First-principles data

According to DFT-r2SCAN, a sheet of MoSeTe (+1.2% biaxial strain in its plane) (remark: doubtful) has a CBM depth below vacuum of 4.56 eV. At the PBE+D3(BJ) level, AgInBr₂I₂ (P2/m, No. 10) (remark: doubtful) shows a hole effective mass (harmonic mean over directions) of 0.921 m_0. According to DFT-r2SCAN, rock-salt VC (Fm-3m) has an electronic DOS in a window of about ±0.2 eV centered on the Fermi energy of 0.542 states/eV per atom and a ⟨v_F⟩ of 4.873 10⁵ m/s. At the LDA (VWN) level, Au₂Sb (P4/nmm, No. 129) shows an electronic DOS in a window of about ±0.2 eV centered on the Fermi energy of 0.444 states/eV per atom. At the DFT (LDA) level, litharge (lead(II) oxide) shows a V/N of 19.0 Å³/atom. As measured, it has a volume of 19.63 Å³/atom (78 K, diffraction). According to DFT-PBEsol, ordered ZnTe₀.₇₅S₀.₂₅ (Cm, No. 8) (P1 chemical order, 46% hetero-pairs) has a V/N of 25.4 Å³/atom. According to PET-MAD-S 1.6 (machine-learned potential), CaAgAs (P-62m, No. 189) ((0001)-plane biaxial strain: +1.6%) has a V/N of 21.8 Å³/atom. Measurements on unstrained CaAgAs (P-62m) find a volume of 21.32 Å³/atom (diffraction). At the DFT-PBEsol level, Mg3CdZn2O6 (Cm) (+2% biaxial strain in the (001) plane) shows an effective mass of electrons of 0.23 m_0. At the DFT-r2SCAN level, ThPt2Si2 (I4/mmm) (-2.4% biaxial strain in the (100) plane) shows a lattice constant c of 9.668 Å, a theoretical density of 12.85 g/cm³, an avg. NN distance r_NN of 2.543 Å, a min. Th–1NN distance of 3.153 Å, a first-shell Th bond distance (max.) of 3.289 Å and a strain perpendicular to the (100) plane of 2.476 %. At the DFT-PBEsol level, CaMg3H8 (Immm) (at 1.5 GPa) shows a V/N of 10.9 Å³/atom. At the HSE06@PBE level, a sheet of SnPbSSe shows a theoretical min. direct gap of 1.166 eV. At the DFT-PBE level, ordered Mg₀.₅Zn₀.₅O (R-3m, No. 166) shows a heat of formation of -1.94 eV atom⁻¹. According to DFT-PBE, K₄CrPtF₁₂ (R-3m, No. 166) (remark: doubtful) has an electronic DOS in a window of about ±0.4 eV centered on the Fermi energy of 0.218 states/eV per atom and a degree of spin polarisation around E_F of 97.59 %. At the MACE-MPA-0 (machine-learned potential) level, Sr₂HgB₂O₆ (R-3m, No. 166) shows a heat of formation of -2.40 eV atom⁻¹. At the DFT (LDA) level, antiperovskite La₃AlC shows an electronic DOS in a window of about ±0.2 eV centered on the Fermi energy of 0.736 states/eV per atom. According to rev-vdW-DF2, HgTeWO₆ (P-42₁m, No. 113) has a unit-cell parameter a of 5.312 Å, a lattice constant c of 9.226 Å, a theoretical density of 7.758 g/cm³ and an avg. NN distance r_NN of 1.903 Å. At the DFT-PBE level, LaScAl₂O₆ (Imm2, No. 44) (+1% [001] uniaxial strain) shows a V/N of 10.6 Å³/atom. According to DFT (LDA), Cs₂Ni₃P₂I₂ (Fmm2, No. 42) ((100)-plane biaxial strain: -1%) has a theoretical min. direct gap of 1.263 eV. According to DFT-PBEsol, BeCd3S2Se2 (P3m1) (+1% biaxial strain in the (11-20) plane) has a hole effective mass (harmonic mean over directions) of 0.329 m_0, an E_strain of 1.228 meV atom⁻¹ and a mean biaxial stress (tension positive) of 0.945 GPa. According to DFT-PBEsol, Ga3AlN3P (P3m1) has an electronic DOS in a window of about ±0.2 eV centered on the Fermi energy of 0.060 states/eV per atom. According to PET-OMat-S (machine-learned potential), ordered CdS₀.₅Se₀.₅ (P4/mmm, No. 123) (initialized in the P4/mmm phase) has a V/N of 22.3 Å³/atom. According to MACE-MPA-0 (machine-learned potential), ZrSe₂ (zirconium diselenide) (Pca2₁, No. 29) has a V/N of 23.4 Å³/atom. At the DFT (LDA) level, Ta₃Mo₃C₄ (P3m1, No. 156) ((0001) in-plane biaxial strain of +1.6%, no out-of-plane cell relaxation) shows an electronic DOS in a window of about ±0.4 eV centered on the Fermi energy of 0.487 states/eV per atom. At the DFT (LDA) level, hexagonal perovskite cesium magnesium chloride ((0001)-plane biaxial strain: -4.5%) shows a theoretical electronic band gap of 5.54 eV. In the lab, unstrained CsMgCl3 (P63/mmc) shows a band gap of 8.5 eV. At the SevenNet-l3i5 (machine-learned potential) level, HfNb₂ (Fd-3m, No. 227) shows a B_0 of 139 GPa. According to DFT-PBEsol, OsSnO (Pmn21) (+1.2% biaxial strain in the (001) plane) has a first-shell O bond distance (max.) of 2.241 Å. At the SevenNet-l3i5 (machine-learned potential) level, GeO₂ (germanium dioxide) (P4₃2₁2, No. 96) shows a V/N of 15.8 Å³/atom. In experiments on GeO2 (P42/mnm), the volume is 9.20 Å³/atom (diffraction). At the PBE0 level, CsGeI₂Br (Pmmm, No. 47) (+2% axial strain along [100] at fixed cross-section) shows a theoretical electronic band gap of 3.12 eV. According to HSE06@PBE, ordered In₀.₇₅Ga₀.₂₅Se (P3m1, No. 156) (+1.2% [1-100] uniaxial strain) has a theoretical min. direct gap of 0.856 eV. According to DFT-PBE, Pb₆SeS₅ (C2/m, No. 12) ((010)-plane biaxial strain: -0.75%) has a unit-cell parameter a of 7.346 Å, a cell length b of 12.90 Å, a lattice constant c of 7.347 Å, a theoretical density of 7.503 g/cm³, an avg. NN distance r_NN of 2.984 Å and a min. S–1NN distance of 2.943 Å. According to DFT-r2SCAN, FeNO₄ (Cmcm, No. 63) has a largest atomic spin magnetic moment of 4.110 μ_B. According to DFT-HSE06, a 2D form of CoTiO₂Br₂ has a net magnetic moment μ of 0.50 μB per atom.